## Pt$_4$Cu intermetallic [#12], substitutional Fe impurity at the Cu site, 1 in 6
DFT-r2SCAN results
lattice constant a: 8.671 Å
lattice constant b: 3.901 Å
lattice constant c: 6.133 Å
mean distance from the doped site to its 12 nearest neighbours: 2.736 Å
change in volume per atom: 0.333 %

## rock salt yttrium mononitride, substitutional Pb impurity at the Y site, 1 in 16
DFT-r2SCAN results
lattice constant a: 4.907 Å
mean distance from the doped site to its 6 nearest neighbours: 2.558 Å
change in volume per atom: 0.663 %

## Cd$_4$STe$_5$Zn$_2$ [#1], substitutional Mg impurity at the Zn site (site 1 of 2), 1 in 6
DFT-r2SCAN results
lattice constant a: 4.459 Å
lattice constant b: 8.929 Å
lattice constant c: 9.992 Å
mean distance from the doped site to its 4 nearest neighbours: 2.794 Å
change in volume per atom: 0.954 %

## NbW3Se7Te [P3m1], Ta substituting for W (site 1 of 3), 1 in 9
r2SCAN+D3(BJ) results
lattice constant a: 3.379 Å
lattice constant c: 26.10 Å
mean distance from the doped site to its 6 nearest neighbours: 2.576 Å
change in volume per atom: 0.507 %

## Rb2Te5 [C2/m]
DFT-HSE06 results
lattice constant a: 11.74 Å
lattice constant b: 9.350 Å
lattice constant c: 5.788 Å
density: 4.724 g/cm³
mean distance to the nearest neighbour: 3.080 Å
β of the conventional cell: 116.5 °
lab value: a = 12.144, b = 9.124, c = 5.75 Å (experimental cell quoted from ICSD 30734, on the paper's own axes)

## Ta2ReS5Se [Cm]
r2SCAN+D3(BJ) results
lattice constant a: 5.665 Å
lattice constant b: 9.773 Å
lattice constant c: 6.433 Å
density: 7.655 g/cm³
mean distance to the nearest neighbour: 2.421 Å
β of the conventional cell: 106.4 °

## Sr$_2$PtAuN (strontium platinum gold nitride) [#123]
DFT-r2SCAN results
lattice constant a: 5.388 Å
lattice constant c: 3.848 Å

## Bi2Te3-type In2Te3 [R-3m], Au substituting for In, 12.5% Au
r2SCAN+D3(BJ) results
lattice constant a: 4.247 Å
lattice constant c: 28.73 Å
mean distance from the doped site to its 6 nearest neighbours: 2.858 Å
change in volume per atom: -3.009 %